Simulation summary

1. sulphur (S) [Pbam, #55]: rev-vdW-DF2 volume 20.6 Å³ per atom [lab value: S (Fddd): volume = 25.76 Å³/atom (298 K, diffraction)]
2. Ga₂AlSb₃ [Imm2, #44]: MACE-MPA-0 (machine-learned potential) volume 29.8 Å³ per atom
3. rock-salt CaSe [Fm-3m]: SevenNet-l3i5+D3(BJ) (machine-learned potential) volume 25.4 Å³ per atom
4. TiGeSi₂C₂Sn₂ [P3m1, #156]: SevenNet-l3i5 (machine-learned potential) volume 19.1 Å³ per atom